First-principles data

According to PET-OMat-S (machine-learned potential), MnRu6Al (P4/mmm, #123) has a volume of 13.6 Å³/atom.
According to PET-OMat-S+D3(BJ) (machine-learned potential), ZnGaAlSe4 (I-4, #82) has a C44 of 39.02 GPa, a ν_VRH of 0.239, a longitudinal wave velocity of the polycrystalline aggregate of 4.080 km/s, a transverse acoustic velocity v_T in polycrystalline form of 2.388 km/s and a Debye temperature derived from elastic moduli of 274.6 K.
At the HSE06@PBE level, rutile SnO2 (+3% equibiaxial strain in (001)) shows a computed E_g (direct) of 2.463 eV. When unstrained SnO2 (rutile, P42/mnm) is measured, the band gap is 3.5 eV.
According to DFT-PBEsol, rocksalt InN has a longitudinal wave velocity of the polycrystalline aggregate of 6.090 km/s, a transverse acoustic velocity v_T in polycrystalline form of 3.468 km/s and a Debye temperature derived from elastic moduli of 493.7 K. Measurements on InN (wurtzite, P63mc) find a Debye temperature of 660 K (calorimetric, calorimetry).
According to rev-vdW-DF2, TaSi5C3Ge3 (P3m1, #156) has a ΔH_f of 0.16 eV atom⁻¹.
At the DFT-PBEsol level, a nanosheet of CdTiCl6 shows a lowest zone-center optical phonon frequency (negative if imaginary) of 35.10 cm⁻¹.
According to optB88-vdW, HfSnS2Se2 (Cm) (+2.4% biaxial strain in the (001) plane, other dimensions held) (remark: doubtful: so small a gap may close between the k-points) has a computed energy band gap of 0.04 eV.
According to AM05, Au2Cu (P-3m1, #164) (-0.75% equibiaxial strain in (0001)) has an electronic density of states near the Fermi level (within about 0.2 eV) of 0.284 states/eV per atom, an average v_F of 11.55 10⁵ m/s, an E_strained − E_unstrained of 1.411 meV per atom and a mean in-plane stress σ_∥ (positive = tensile) of -1.979 GPa.
At the PBE+D3(BJ) level, GeSSe (P3m1, #156) shows a volume of 20.8 Å³/atom.
According to rigid-ion Morse (force field), anatase-type ZrO2 (uniaxial [001] strain of -0.5%) has a volume of 14.2 Å³/atom. Experimentally, unstrained ZrO2 (P21/c) has a volume of 11.73 Å³/atom (298 K, diffraction).
According to DFT-r2SCAN, Rb2KAsF6 (Fm-3m, #225) has a volume of 18.7 Å³/atom.
At the EAM (force field) level, AgAl (Cmmm, #65) (at 2.5 GPa) (remark: doubtful: it relaxed to a cell whose proportions differ from the given one's by over 8%) shows a volume of 16.9 Å³/atom. Experiment gives AgAl (R-3m) at ambient pressure a volume of 17.18 Å³/atom (diffraction).
According to DFT-r2SCAN, Pb2TiSnO6 (Pmm2, #25) ([010], [001] shear strain component = +5.4%) (remark: doubtful) has a m_h* (harmonic average over directions) of 0.697 m_e.
At the DFT-PBEsol level, Mn2Pd (P-3m1) (remark: doubtful) shows a ΔH_f of 0.10 eV atom⁻¹.
At the SevenNet-0 (machine-learned potential) level, Pb2TiRuO6 (I4/m, #87) (uniaxial [001] strain of -0.8%) shows an E_strained − E_unstrained of 0.400 meV per atom and a uniaxial normal stress (compression negative) of -1.291 GPa.
According to GFN1-xTB (tight binding), ordered In0.75Ga0.25N (P63mc, #186) has a volume of 16.1 Å³/atom.
At the DFT-PBE level, Co3Ir (Pmm2) (+3% biaxial strain in the (001) plane) shows an electronic density of states near the Fermi level (within about 0.2 eV) of 1.136 states/eV per atom, a near-E_F spin polarization of -35.36 %, a largest local spin magnetic moment μ_spin of 1.844 μB and a mean in-plane stress σ_∥ (positive = tensile) of 11.00 GPa.
At the PET-OMat-S (machine-learned potential) level, GeMoO5 (Pmn21) (+3% uniaxial strain along [010]) shows a volume of 12.9 Å³/atom.
At the DFT-PBEsol level, ordered CdSe0.5S0.5 (P-4m2, #115) (uniaxial [100] strain of -1%) shows a m_h* (harmonic average over directions) of 0.192 m_e, an E_strained − E_unstrained of 0.473 meV per atom and a uniaxial normal stress (compression negative) of -0.491 GPa.
At the DFT-r2SCAN level, W2PtSi3 (Cm, #8) shows an avg. NN distance at the Pt site (10 neighbors) of 2.746 Å.
At the DFT-PBEsol level, Mg2ZnO3 (C2/m, #12) (-1% equibiaxial strain in (001)) shows a lattice constant a of 9.382 Å, a b of 4.187 Å, a c of 6.010 Å, a density of 4.794 g/cm³, a mean distance to the closest neighbouring atom of 2.086 Å and a shortest bond length from Mg to its first coordination sphere of 2.079 Å.
At the DFT-PBE level, ordered Sn0.25Ge0.125Si0.625 (Cm, #8) shows a compression modulus of 66 GPa.
According to DFT-PBEsol, CoCu (Pm-3m, #221) has a density of 9.359 g/cm³, a mean distance to the closest neighbouring atom of 2.417 Å, a lattice constant a of 2.791 Å and a shortest interatomic distance involving Cu of 2.417 Å.
At the DFT (LDA) level, Pt2Si3 (P63/mmc, #194) (remark: doubtful) shows an electronic density of states near the Fermi level (within about 0.2 eV) of 0.297 states/eV per atom.